Computed values

compound & space group & system & functional & remark & result & observed \\
\hline
C15 YIr2 & - & (001) plane strained biaxially by -0.5% & PBEsol & - & volume 17 A^3/atom & unstrained YIr2 (Fd-3m): volume = 17.58 Å³/atom (diffraction) \\
GaAl2N3 & P3m1 & 17% unlike-species pairs, P3m1 ordering & LDA & doubtful: it includes the strain energy of another functional's geometry & ΔHf -1.4 eV atom⁻¹ & - \\
LuNi2Si2 & I4/mmm & ε_biax = -3% in the (001) plane, all other strains zero & PBEsol & - & wavenumber of the lowest-lying optical phonon at the Brillouin zone centre (negative if imaginary) 158.1 cm-1 & - \\
ScInN2 & R-3m & - & PBE & - & harmonic average of the effective mass of holes over crystal directions 0.420 m_e; G_Hill 100.4 GPa; VRH-averaged elastic modulus E 253.9 GPa; elastic stiffness coefficient c11 355.8 GPa; elastic stiffness coefficient c12 103.6 GPa & - \\
CrMoO6 & - & two-dimensional crystal, isotropic in-plane strain of +1% & HSE06 & - & calculated direct band gap 2.822 eV & - \\
SiSn & P6_3mc & (0001) plane strained biaxially by +1% & GFN1-xTB (tight binding) & without LO-TO splitting & highest-frequency Γ mode without LO–TO splitting 355 cm-1 & - \\
CaMgNH & I4_1md & (100) plane strained biaxially by +1.5% & PET-OMAD-S+D3(BJ) (machine-learned potential) & - & ΔE vs. the undeformed cell 2.591 meV per atom; mean in-plane stress σ∥ (positive = tensile) 2.126 GPa & - \\
HfZr4O10 & I4/m & - & PBEsol & - & calculated band gap 3.4 eV & - \\